Relaxed structures from a DFT study of Bi on Si's site in Si3N4 (P63/m); Bi relaxed off the site, like an interstitial beside a vacancy

They can include metastable forms, forms that only their symmetry keeps from distorting, and reference structures, such as a clean host or a free molecule. Many lattices were held, and may come from another functional.

A supercell with the defect (1 Bi, 48 N and 35 Si atoms, charge -1), relaxed in r2SCAN:
84
Lattice="3.8027 -6.5864 5.8111 -7.6053 0 5.8111 -3.8027 -6.5864 -5.8111" pbc="T T T"
N -2.799 -8.761 -2.179
N -2.372 -4.588 -2.208
N -6.325 -6.428 -2.139
N -1.109 -11.177 -0.828
Si -3.603 -9.246 -0.716
N -5.192 -8.545 -0.73
N -9.001 -6.775 -0.718
N -1.459 -6.784 -0.731
Si -6.167 -5.445 -0.723
Si -1.587 -5.074 -0.734
N -4.746 -4.478 -0.731
N -1.375 -1.928 -0.722
Bi -0.1 -12.358 0.717
N -7.595 -8.789 0.721
N -2.821 -8.74 0.722
N 0.004 -8.707 0.736
Si -6.009 -8.104 0.735
Si -1.334 -7.79 0.726
Si -8.946 -7.742 0.735
N -6.189 -6.382 0.739
N -2.391 -4.578 0.723
Si -3.99 -3.937 0.713
N -3.833 -2.216 0.727
Si -2.266 -1.543 0.719
Si -2.565 -12.024 2.242
Si -5.451 -11.647 2.189
N -3.878 -10.95 2.181
Si -3.603 -9.238 2.168
N -5.197 -8.552 2.189
N -8.998 -6.783 2.19
N -1.467 -6.785 2.177
Si -6.165 -5.444 2.195
Si 1.387 -5.445 2.159
Si -1.591 -5.081 2.176
Si -9.051 -5.017 2.194
N -7.486 -4.359 2.234
N -4.771 -4.441 2.169
N 0 -4.391 2.177
Si 0.211 -2.685 2.181
Si -7.381 -2.637 2.187
N -1.374 -1.932 2.168
N -1.088 -11.194 2.287
Si -0.198 -10.547 3.575
N -7.623 -8.799 3.636
N -2.781 -8.754 3.615
N -0.022 -8.828 3.647
Si 1.557 -8.137 3.598
Si -1.373 -7.748 3.604
N -6.187 -6.392 3.64
N 1.264 -6.433 3.584
N -2.434 -4.603 3.626
Si -4.013 -3.914 3.626
N -3.818 -2.206 3.613
Si -2.236 -1.532 3.638
Si -5.179 -1.142 3.638
N -6.221 -11.203 3.67
Si -7.836 -10.521 3.693
Si -6.028 -8.126 3.658
Si -8.99 -7.746 3.655
N -6.587 -2.141 3.651
N -3.687 -10.946 5.038
Si 1.231 -5.447 5.012
Si -5.255 -11.597 5.077
Si -3.577 -9.225 5.075
N -5.159 -8.558 5.082
N -1.421 -6.794 5.074
Si -6.212 -5.436 5.092
Si -1.642 -5.073 5.082
N -7.599 -4.387 5.089
N -4.829 -4.386 5.07
N -0.078 -4.367 5.074
Si -7.396 -2.675 5.088
N -5.939 -11.12 6.543
N -2.78 -8.744 6.538
Si -6.08 -8.144 6.536
Si -1.389 -7.733 6.532
N -6.111 -6.358 6.525
N 1.246 -6.388 6.537
N -2.471 -4.639 6.538
Si -4.04 -3.917 6.546
N -6.568 -2.175 6.542
N -5.154 -8.543 7.995
N -1.421 -6.784 7.992
N -4.82 -4.409 8.006

A supercell with the defect (1 Bi, 120 N and 89 Si atoms, charge -1), relaxed in r2SCAN:
210
Lattice="0 -13.1728 0 -11.408 -6.5864 0 0 0 -14.5277" pbc="T T T"
N -9.736 -17.702 -13.801
N -11.397 -15.298 -13.801
N -6.577 -15.334 -13.801
Si -9.878 -14.731 -13.801
Si -5.19 -14.319 -13.801
N -2.555 -12.968 -13.801
N -9.909 -12.941 -13.801
Bi -0.1 -12.343 -13.801
N -6.282 -11.228 -13.801
Si -7.844 -10.493 -13.801
N -10.368 -8.759 -13.801
N -7.59 -8.782 -13.801
N -2.816 -8.744 -13.801
Si -6.003 -8.099 -13.801
Si -1.327 -7.796 -13.801
Si -8.944 -7.737 -13.801
N -6.181 -6.376 -13.801
N -2.389 -4.585 -13.801
Si -3.981 -3.931 -13.801
N -3.825 -2.211 -13.801
Si -2.261 -1.534 -13.801
Si -10.016 -12.026 -12.358
Si -11.195 -9.268 -12.351
Si -3.599 -9.244 -12.359
N -1.369 -1.925 -12.356
Si -9.054 -18.181 -12.334
Si -7.379 -15.809 -12.341
N -8.955 -15.133 -12.343
N -5.221 -13.375 -12.343
Si -2.567 -12.022 -12.282
Si -5.452 -11.655 -12.344
N -11.405 -10.977 -12.345
N -8.641 -10.962 -12.334
N -3.885 -10.952 -12.336
N -5.191 -8.548 -12.343
N -8.993 -6.775 -12.344
N -1.456 -6.791 -12.341
Si -6.162 -5.436 -12.341
Si -1.584 -5.086 -12.346
N -7.487 -4.359 -12.292
N -4.758 -4.446 -12.349
N -1.096 -11.18 -12.238
N -9.996 -17.781 -10.917
N -6.577 -15.33 -10.879
Si -9.827 -14.712 -10.916
Si -5.176 -14.324 -10.885
N -10.003 -12.974 -10.898
N -2.534 -13.01 -10.85
N -6.261 -11.212 -10.881
Si -7.833 -10.486 -10.885
Si -0.214 -10.532 -10.944
N -7.611 -8.773 -10.882
N -2.79 -8.775 -10.897
N -0.01 -8.808 -10.885
N -10.398 -8.747 -10.898
Si -6.016 -8.107 -10.89
Si -1.38 -7.755 -10.912
Si -8.989 -7.733 -10.891
N -6.18 -6.384 -10.889
N -2.405 -4.599 -10.887
Si -3.995 -3.927 -10.89
N -3.811 -2.216 -10.9
Si -2.232 -1.529 -10.885
Si -9.198 -18.231 -9.447
Si -7.4 -15.841 -9.443
N -8.985 -15.144 -9.445
N -5.221 -13.378 -9.432
Si -10.03 -12.028 -9.448
Si -2.425 -12.023 -9.432
Si -5.4 -11.655 -9.438
N -11.405 -10.979 -9.438
N -8.638 -10.991 -9.435
N -3.808 -10.979 -9.433
N -1.003 -11.028 -9.443
Si -11.2 -9.263 -9.443
Si -3.593 -9.265 -9.446
N -5.182 -8.564 -9.439
N -9.017 -6.787 -9.438
N -1.412 -6.801 -9.446
Si -6.223 -5.43 -9.44
Si -1.585 -5.078 -9.442
N -7.602 -4.389 -9.432
N -4.813 -4.422 -9.441
N -1.375 -1.967 -9.442
N -10.029 -17.788 -7.989
N -6.589 -15.351 -7.987
Si -9.821 -14.7 -7.995
Si -5.189 -14.331 -7.988
N -10 -12.972 -7.99
N -2.399 -12.971 -7.98
N -6.238 -11.204 -7.986
Si -7.822 -10.499 -7.988
Si -0.212 -10.507 -7.997
N -10.393 -8.759 -7.99
N -7.609 -8.782 -7.986
N -2.787 -8.765 -7.99
N -0.003 -8.789 -7.986
Si -6.015 -8.109 -7.989
Si -8.99 -7.739 -7.989
Si -1.381 -7.748 -7.994
N -6.196 -6.384 -7.989
N -2.424 -4.621 -7.989
Si -4.009 -3.917 -7.99
N -3.805 -2.199 -7.991
Si -2.214 -1.519 -7.988
Si -9.197 -18.238 -6.537
Si -7.4 -15.849 -6.537
N -8.984 -15.145 -6.537
N -5.217 -13.381 -6.537
Si -10.029 -12.025 -6.537
Si -2.419 -12.017 -6.537
Si -5.397 -11.656 -6.537
N -8.63 -10.998 -6.537
N -3.805 -10.98 -6.538
N -1.016 -11.002 -6.537
Si -11.2 -9.265 -6.537
Si -3.593 -9.264 -6.537
N -5.18 -8.559 -6.537
N -9.017 -6.791 -6.537
N -1.411 -6.798 -6.537
Si -6.224 -5.433 -6.537
Si -1.591 -5.075 -6.537
N -7.603 -4.394 -6.538
N -4.818 -4.417 -6.537
N 0 -4.395 -6.538
N -1.377 -1.976 -6.537
N -10.029 -17.788 -5.086
N -6.589 -15.351 -5.088
Si -9.821 -14.7 -5.08
Si -5.189 -14.331 -5.087
N -10 -12.972 -5.085
N -2.399 -12.971 -5.095
N -6.238 -11.204 -5.088
Si -7.822 -10.499 -5.087
Si -0.212 -10.507 -5.077
N -10.393 -8.759 -5.085
N -7.609 -8.782 -5.088
N -2.787 -8.765 -5.085
N -0.003 -8.789 -5.088
Si -6.016 -8.109 -5.085
Si -8.99 -7.739 -5.086
Si -1.381 -7.748 -5.081
N -6.196 -6.384 -5.086
N -2.424 -4.621 -5.085
Si -4.009 -3.917 -5.085
N -3.805 -2.199 -5.084
Si -2.214 -1.519 -5.087
Si -9.198 -18.231 -3.628
Si -7.4 -15.841 -3.632
N -8.985 -15.144 -3.63
N -5.221 -13.378 -3.643
Si -10.03 -12.028 -3.627
Si -2.425 -12.023 -3.643
Si -5.4 -11.655 -3.637
N -11.405 -10.979 -3.637
N -8.638 -10.991 -3.639
N -3.808 -10.979 -3.642
N -1.003 -11.028 -3.632
Si -11.2 -9.263 -3.632
Si -3.593 -9.265 -3.629
N -5.181 -8.564 -3.635
N -9.017 -6.787 -3.636
N -1.412 -6.801 -3.629
Si -6.223 -5.43 -3.634
Si -1.585 -5.078 -3.633
N -7.602 -4.389 -3.643
N -4.813 -4.422 -3.633
N -1.375 -1.966 -3.633
N -9.996 -17.781 -2.158
N -6.577 -15.33 -2.196
Si -9.827 -14.712 -2.158
Si -5.176 -14.324 -2.19
N -10.003 -12.974 -2.177
N -2.534 -13.01 -2.224
N -6.261 -11.212 -2.194
Si -7.833 -10.486 -2.19
N -7.611 -8.773 -2.193
N -2.79 -8.775 -2.178
N -0.01 -8.808 -2.189
N -10.398 -8.747 -2.177
Si -6.016 -8.107 -2.185
Si -1.38 -7.755 -2.162
Si -8.989 -7.733 -2.184
N -6.18 -6.384 -2.186
N -2.405 -4.598 -2.188
Si -3.995 -3.927 -2.185
N -3.811 -2.216 -2.175
Si -2.232 -1.529 -2.19
Si -0.214 -10.532 -2.131
Si -2.567 -12.022 -0.793
N -1.097 -11.18 -0.837
N -7.487 -4.359 -0.783
Si -9.054 -18.181 -0.74
Si -7.379 -15.809 -0.734
N -8.955 -15.133 -0.732
N -5.221 -13.375 -0.732
Si -10.016 -12.026 -0.717
Si -5.452 -11.655 -0.731
N -11.405 -10.977 -0.73
N -8.641 -10.962 -0.74
N -3.885 -10.952 -0.739
Si -11.195 -9.268 -0.724
Si -3.599 -9.244 -0.716
N -5.191 -8.548 -0.732
N -8.993 -6.775 -0.731
N -1.456 -6.791 -0.734
Si -6.162 -5.436 -0.734
Si -1.584 -5.086 -0.729
N -4.758 -4.446 -0.725
N -1.369 -1.925 -0.719

A supercell with the defect (1 Bi, 48 N and 35 Si atoms, charge -1), relaxed in HSE06:
84
Lattice="3.7991 -6.5802 5.8041 -7.5982 0 5.8041 -3.7991 -6.5802 -5.8041" pbc="T T T"
N -2.794 -8.754 -2.176
N -2.37 -4.584 -2.204
N -6.322 -6.426 -2.136
N -1.106 -11.178 -0.827
Si -3.598 -9.239 -0.714
N -5.187 -8.54 -0.728
N -8.994 -6.769 -0.717
N -1.457 -6.777 -0.73
Si -6.163 -5.443 -0.722
Si -1.586 -5.069 -0.733
N -4.743 -4.477 -0.73
N -1.372 -1.928 -0.722
Bi -0.102 -12.34 0.716
N -7.59 -8.782 0.72
N -2.818 -8.73 0.722
N 0.004 -8.697 0.736
Si -6.005 -8.1 0.734
Si -1.332 -7.781 0.725
Si -8.94 -7.734 0.735
N -6.185 -6.379 0.738
N -2.39 -4.574 0.722
Si -3.987 -3.935 0.712
N -3.827 -2.215 0.726
Si -2.26 -1.545 0.719
Si -2.564 -12.019 2.239
Si -5.445 -11.635 2.186
N -3.873 -10.941 2.179
Si -3.599 -9.23 2.166
N -5.192 -8.547 2.187
N -8.991 -6.777 2.189
N -1.465 -6.778 2.174
Si -6.161 -5.442 2.193
Si 1.383 -5.443 2.156
Si -1.589 -5.075 2.174
Si -9.043 -5.014 2.193
N -7.48 -4.357 2.23
N -4.767 -4.44 2.167
N 0 -4.388 2.175
Si 0.213 -2.684 2.179
Si -7.372 -2.637 2.183
N -1.37 -1.932 2.166
N -1.084 -11.195 2.285
Si -0.2 -10.541 3.572
N -7.616 -8.794 3.632
N -0.022 -8.824 3.643
N -2.777 -8.746 3.611
Si 1.555 -8.135 3.594
Si -1.369 -7.741 3.599
N -6.183 -6.39 3.636
N 1.26 -6.432 3.579
N -2.433 -4.599 3.622
Si -4.011 -3.912 3.622
N -3.815 -2.207 3.608
N -6.578 -2.14 3.646
Si -2.234 -1.536 3.633
Si -5.171 -1.141 3.633
N -6.216 -11.193 3.665
Si -7.83 -10.514 3.688
Si -6.023 -8.123 3.655
Si -8.98 -7.739 3.651
N -3.684 -10.937 5.033
Si 1.228 -5.449 5.006
Si -5.251 -11.587 5.07
Si -3.572 -9.218 5.069
N -5.153 -8.552 5.077
N -1.417 -6.787 5.068
Si -6.209 -5.433 5.086
Si -1.64 -5.068 5.077
N -7.592 -4.384 5.083
N -4.826 -4.385 5.064
N -0.076 -4.364 5.069
Si -7.387 -2.674 5.082
N -5.939 -11.116 6.535
N -2.775 -8.736 6.53
Si -6.073 -8.137 6.528
Si -1.384 -7.725 6.524
N -6.106 -6.355 6.518
N 1.244 -6.386 6.529
N -2.47 -4.635 6.53
Si -4.039 -3.914 6.539
N -6.561 -2.176 6.535
N -5.148 -8.538 7.985
N -1.417 -6.777 7.982
N -4.818 -4.408 7.997

A supercell with the defect (1 Bi, 48 N and 35 Si atoms, charge -1), relaxed in PBEsol:
84
Lattice="3.8129 -6.6042 5.8211 -7.6259 0 5.8211 -3.8129 -6.6042 -5.8211" pbc="T T T"
N -2.794 -8.785 -2.181
N -2.382 -4.59 -2.209
N -6.357 -6.458 -2.141
N -1.115 -11.22 -0.822
Si -3.602 -9.274 -0.716
N -5.2 -8.577 -0.731
N -9.031 -6.78 -0.718
N -1.457 -6.794 -0.729
Si -6.192 -5.47 -0.725
Si -1.594 -5.078 -0.734
N -4.766 -4.498 -0.734
N -1.367 -1.936 -0.725
Bi -0.099 -12.414 0.717
N -7.618 -8.814 0.72
N -2.821 -8.756 0.724
N 0 -8.756 0.739
Si -6.023 -8.139 0.736
Si -8.965 -7.751 0.737
Si -1.328 -7.808 0.728
N -6.215 -6.411 0.74
N -2.402 -4.579 0.725
Si -4.012 -3.948 0.714
N -3.842 -2.223 0.729
Si -2.264 -1.56 0.721
Si -2.578 -12.07 2.244
Si -5.468 -11.665 2.193
N -3.886 -10.978 2.184
Si -3.602 -9.264 2.173
N -5.206 -8.585 2.194
N -9.027 -6.79 2.195
N -1.466 -6.796 2.178
Si -6.191 -5.47 2.199
Si 1.382 -5.472 2.163
Si -1.597 -5.085 2.18
Si -9.084 -5.019 2.197
N -4.793 -4.46 2.172
N -7.507 -4.372 2.238
N 0.001 -4.404 2.181
Si 0.224 -2.695 2.186
Si -7.388 -2.646 2.19
N -1.366 -1.941 2.172
N -1.092 -11.239 2.285
Si -0.209 -10.58 3.579
N -7.645 -8.826 3.641
N -2.775 -8.775 3.621
Si 1.566 -8.174 3.604
Si -1.364 -7.76 3.609
N 1.255 -6.465 3.589
N -6.212 -6.422 3.647
N -2.446 -4.606 3.632
Si -4.037 -3.925 3.632
N -3.83 -2.214 3.618
Si -2.238 -1.55 3.644
Si -5.183 -1.134 3.644
N -6.245 -11.222 3.676
Si -7.869 -10.552 3.702
N -0.021 -8.857 3.657
Si -6.042 -8.162 3.666
Si -9.007 -7.758 3.662
N -6.592 -2.145 3.656
N -3.698 -10.976 5.047
Si 1.228 -5.476 5.022
Si -5.278 -11.614 5.087
Si -3.574 -9.252 5.083
N -5.167 -8.591 5.093
N -1.418 -6.802 5.082
Si -6.239 -5.463 5.102
Si -1.649 -5.076 5.092
N -7.619 -4.4 5.099
N -4.855 -4.403 5.079
N -0.076 -4.379 5.085
Si -7.403 -2.685 5.096
N -2.775 -8.765 6.549
Si -6.096 -8.183 6.548
Si -1.382 -7.743 6.543
N -6.133 -6.391 6.537
N 1.247 -6.418 6.548
N -2.486 -4.643 6.549
N -5.973 -11.132 6.555
Si -4.066 -3.927 6.558
N -6.576 -2.179 6.554
N -5.161 -8.575 8.007
N -1.418 -6.791 8.005
N -4.845 -4.425 8.022
